Computed values

Calculations on FeSc$_{3}$ in Cmcm with r²SCAN yield a volume per atom of 20.8 Å³ per atom.
As measured, Cd3Y (Fm-3m) has a volume of 25.45 Å³/atom (diffraction). Calculations on Cd$_{3}$Y in Fm$\bar{3}$m with r²SCAN yield a volume per atom of 22.7 Å³ per atom.
With r²SCAN, we obtain for HgKF$_{2}$ in Pm a volume per atom of 22.9 Å³ per atom.
With r²SCAN+rVV10, we obtain for YTlK$_{2}$Cl$_{6}$ in P2$_{1}$/c a volume per atom of 30.3 Å³ per atom.
Calculations on Zn5Al2 in P4/mbm with r²SCAN yield a volume per atom of 15.9 Å³ per atom.
Calculations on AlBiBaSe$_{4}$ in P2$_{1}$/m with r²SCAN+rVV10 yield a volume per atom of 28.8 Å³ per atom.
Calculations on C$_{8}$H$_{11}$N$_{5}$O$_{4}$ in P$\bar{1}$ with r²SCAN+rVV10 yield a volume per atom of 8.8 Å³ per atom.
Calculations on C$_{18}$H$_{14}$AuCl$_{2}$PSe in P$\bar{1}$ with r²SCAN+rVV10 yield a volume per atom of 11.8 Å³ per atom.
Calculations on Rb2K2IrO4 in C2/m with r²SCAN yield a volume per atom of 20.0 Å³ per atom.
With r²SCAN+rVV10, we obtain for Ce$_{2}$SiBr$_{2}$ in R$\bar{3}$m a volume per atom of 32.1 Å³ per atom.
With r²SCAN+rVV10, we obtain for AgBa$_{2}$N in R3m a volume per atom of 28.2 Å³ per atom.
Measurements on FeP3O9 (Cc) find a volume of 12.08 Å³/atom (diffraction). Calculations on FeP$_{3}$O$_{9}$ in P$\bar{1}$ with r²SCAN+U yield a volume per atom of 12.2 Å³ per atom.
With r²SCAN, we obtain for Al$_{9}$Pt$_{2}$La$_{3}$ in Immm a volume per atom of 20.4 Å³ per atom.
Calculations on Mg$_{6}$Ge$_{2}$Si in P$\bar{6}$2m with r²SCAN yield a volume per atom of 19.7 Å³ per atom.
With r²SCAN+rVV10, we obtain for HgAg$_{2}$Rb$_{3}$Br$_{9}$ in P$\bar{3}$m1 a volume per atom of 31.2 Å³ per atom.
Calculations on ZnNi$_{3}$Sc$_{3}$ in Cmcm with r²SCAN yield a volume per atom of 15.9 Å³ per atom.
Calculations on Sc7PBr12 in R-3 with r²SCAN+rVV10 yield a volume per atom of 25.5 Å³ per atom.
Calculations on Ru$_{5}$MnV$_{2}$ in I4/mmm with r²SCAN yield a volume per atom of 13.4 Å³ per atom.
Calculations on CuIr$_{2}$La$_{2}$ in C2/c with r²SCAN yield a volume per atom of 21.5 Å³ per atom.
With r²SCAN, we obtain for Pt$_{7}$Rh$_{3}$ in C2/m a volume per atom of 14.9 Å³ per atom.
With r²SCAN, we obtain for MgInSn3 in Ama2 a volume per atom of 28.9 Å³ per atom.
With r²SCAN, we obtain for YCuSi2 in P21/m a volume per atom of 16.9 Å³ per atom.
Calculations on Y4AuAl3 in P4/mmm with r²SCAN yield a volume per atom of 23.4 Å³ per atom.
Calculations on RbK2TlI4 in P2/m with r²SCAN+rVV10 yield a volume per atom of 44.2 Å³ per atom.
Calculations on Sn$_{2}$SbTe in I4$_{1}$/amd with r²SCAN+rVV10 yield a volume per atom of 29.8 Å³ per atom.
Calculations on MoK$_{2}$BrCl$_{6}$ in P1 with r²SCAN+U+rVV10 yield a volume per atom of 31.7 Å³ per atom.
With r²SCAN, we obtain for GaIn$_{3}$Ba$_{2}$ in Cm a volume per atom of 31.0 Å³ per atom.
With r²SCAN, we obtain for Pd$_{6}$ZrCa in P4/mmm a volume per atom of 16.6 Å³ per atom.
Calculations on IrMnCeSi$_{2}$ in I$\bar{4}$m2 with r²SCAN yield a volume per atom of 17.1 Å³ per atom.
With r²SCAN, we obtain for NpCa$_{3}$O$_{6}$ in R$\bar{3}$ a volume per atom of 15.1 Å³ per atom.
With r²SCAN, we obtain for Ni$_{9}$VHf$_{2}$ in P4/mmm a volume per atom of 12.1 Å³ per atom.
With r²SCAN+rVV10, we obtain for UIn$_{2}$KCl$_{8}$ in P2/m a volume per atom of 32.0 Å³ per atom.